DFT results

With G0W0 from HSE06, we obtain for rhombohedral gallium trifluoride (structure from r2SCAN relaxation) a computed minimum direct band gap of 10.89 eV. As measured, it has a band gap of 9.6 eV (rhombohedral).
With r2SCAN, we obtain for matlockite-type lead bromofluoride a volume per atom of 22.5 Å³/atom. In experiments on PbBrF (P4/nmm), the volume is 22.10 Å³/atom (diffraction).
Calculations on cubic PrFe4P12 in #204 with HSE06+D3 yield a volume per atom of 13.2 Å³/atom. Measurements on PrFe4P12 (Im-3) find a volume of 14.03 Å³/atom (diffraction).
With PBE0, we obtain for 1T-SnSe2 in P-3m1 a unit cell dimension a of 3.823 Å and a c of 6.958 Å. Experiment gives it a = 3.83 Å (CdI2-type layered, single crystal, HRTEM).
With r2SCAN, we obtain for orthorhombic chrome carbide in #62 a bulk elastic modulus of 233 GPa. In the lab, it shows a bulk modulus of 292 GPa (powder, synchrotron XRD in a diamond anvil cell to 44.5 GPa).
Calculations on orthorhombic lead hafnate in #55 with optB88-vdW yield a computed minimum direct band gap of 2.70 eV. In the lab, it shows a band gap of 3.4 eV (perovskite, optical measurement).
With optB88-vdW, we obtain for zinc-blende GaAs in F-43m a bulk elastic modulus of 61 GPa. In the lab, it shows a bulk modulus of 75.3 GPa (298 K, adiabatic).
Calculations on cubic spinel zinc gallate with r2SCANh yield a computed energy band gap of 4.22 eV.
Calculations on titanium aluminum carbide 312 MAX phase with PBE yield a unit cell dimension a of 3.079 Å and a c of 18.660 Å. In the lab, it shows a = 3.075 Å (312 MAX phase).
Calculations on RbClO3 in R3m with rev-vdW-DF2 yield a volume per atom of 17.2 Å³/atom. When it is measured, the volume is 17.51 Å³/atom (diffraction).
Calculations on defect chalcopyrite HgGa2Se4 in I-4 (on the r2SCAN+rVV10 structure) with HSE06 yield a computed minimum direct band gap of 1.90 eV. Measurements on HgGa2Se4 (I-4) find a smallest direct gap of 1.95 eV (thiogallate, 300 K, optical).
With r2SCAN+D4, we obtain for monoclinic strontium magnesium fluoride in #4 a formation energy of -4.05 eV atom⁻¹.